Task: estimate the PET-OMAD-S (machine-learned potential) result for tetragonal ordered Mg<sub>0.5</sub>Cd<sub>0.5</sub>Te [No. 123].
Answer: volume 26.4 Å³ per atom

Q: What does PBEsol give for L12 MnNi<sub>3</sub> [No. 221]?
A: The volume is 10.8 Å³ per atom.
Measurements on MnNi3 (Pm-3m) find a volume of 11.60 Å³/atom (diffraction).

Q: What does SevenNet-l3i5 (machine-learned potential) give for ScAu [Pmma]?
A: The volume is 19.9 Å³ per atom.
Measurements on ScAu (Pm-3m) find a volume of 19.14 Å³/atom (diffraction).

Task: estimate the r2SCAN result for tetragonal GeLaRu [No. 129].
Answer: volume 22.2 Å³ per atom

Q: What does PBEsol give for Rh6CoNi [Pmma] (2 + 2 superlattice)?
A: The volume is 12.9 Å³ per atom.

Task: estimate the PBEsol result for tetragonal Li<sub>2</sub>RbTe<sub>2</sub>Tl [No. 99].
Answer: volume 29.9 Å³ per atom

Q: What does PBEsol give for BaSrCaIn2Sb4 [P21/m] ((2,2) superlattice)?
A: The volume is 31.7 Å³ per atom.

Task: estimate the PBEsol result for rhombohedral Au<sub>2</sub>GaHf<sub>2</sub>In [No. 160] (1/1 superlattice).
Answer: volume 20.7 Å³ per atom

Q: What does HISS give for Ni4In3Sn3 [P2/m] (1 + 1 superlattice)?
A: The volume is 17.4 Å³ per atom.

Task: estimate the LDA result for hexagonal AsRbZn [No. 194].
Answer: volume 26.4 Å³ per atom

Task: estimate the PBEsol result for rhombohedral AlCoNiTa [No. 166] (2/2 superlattice).
Answer: volume 12.8 Å³ per atom

Task: estimate the PBEsol result for tetragonal AsAu<sub>4</sub>K<sub>2</sub>P [No. 82] (1/1 superlattice).
Answer: volume 30.6 Å³ per atom

Q: What does r2SCAN+rVV10 give for HfNbSeSTe2 [P3m1] (1 + 1 superlattice)?
A: The volume is 25.4 Å³ per atom.

Task: estimate the r2SCAN result for Zr4CoPt [I422].
Answer: volume 19.3 Å³ per atom

Task: estimate the r2SCAN result for cubic Co<sub>2</sub>GaGe [No. 225].
Answer: volume 11.8 Å³ per atom

Q: What does MACE-MPA-0 (machine-learned potential) give for Ni3Cu [C2/m]?
A: The volume is 11.1 Å³ per atom.

Task: estimate the r2SCAN result for monoclinic As<sub>2</sub>MoNb [No. 5] (3/3 superlattice).
Answer: volume 16.8 Å³ per atom

Task: estimate the EAM (force field) result for orthorhombic AuNi<sub>2</sub>Pd<sub>2</sub> [No. 59] (2/2 superlattice).
Answer: volume 13.9 Å³ per atom

Q: What does PET-OMat-S (machine-learned potential) give for A15 SiW<sub>3</sub>?
A: The volume is 15.1 Å³ per atom.

Q: What does PBEsol give for Ge3SSeTe [Imm2]?
A: The volume is 22.5 Å³ per atom.

Q: What does r2SCAN give for tetragonal Fe<sub>2</sub>Ta<sub>3</sub> [No. 139]?
A: The volume is 15.5 Å³ per atom.

Q: What does MACE-MPA-0 (machine-learned potential) give for hexagonal Al<sub>3</sub>CuTi<sub>2</sub> [No. 187]?
A: The volume is 15.1 Å³ per atom.

Task: estimate the PBEsol result for tetragonal Ni<sub>3</sub>Rh [No. 139].
Answer: volume 11.3 Å³ per atom

Task: estimate the r2SCAN result for tetragonal PdV<sub>2</sub> [No. 129].
Answer: volume 13.9 Å³ per atom

Q: What does PBEsol give for tetragonal ordered Mg<sub>0.5</sub>Cd<sub>0.5</sub>At<sub>2</sub> [No. 82] (1/1 superlattice)?
A: The volume is 42.9 Å³ per atom.

Task: estimate the HSE06 result for rhombohedral Cu<sub>3</sub>K<sub>2</sub>P<sub>2</sub>Rb [No. 166].
Answer: volume 24.5 Å³ per atom

Q: What does HSE06 give for tetragonal As<sub>4</sub>BeGeHgSi [No. 82] (1/1 superlattice)?
A: The volume is 21.8 Å³ per atom.

Q: What does vdW-DF-cx give for rhombohedral InO<sub>3</sub>Sb [No. 161]?
A: The volume is 14.5 Å³ per atom.

Task: estimate the PBEsol result for monoclinic CdK<sub>2</sub>PbRb<sub>2</sub>SnZn [No. 8] (2/2 superlattice).
Answer: volume 37.8 Å³ per atom

Q: What does LAK give for monoclinic AlGaInN<sub>4</sub>Sc [No. 6] (1/1 superlattice)?
A: The volume is 13.2 Å³ per atom.

Task: estimate the CHGNet 0.3.0+D3(BJ) (machine-learned potential) result for HfTiGe2O8 [I-4] (1 + 1 superlattice).
Answer: volume 10.0 Å³ per atom

Q: What does SevenNet-l3i5 (machine-learned potential) give for tetragonal Al<sub>3</sub>CoMoRh [No. 123] (1/1 superlattice) (remark: doubtful: it relaxed to a cell whose proportions differ from the given one's by over 8%)?
A: The volume is 13.6 Å³ per atom.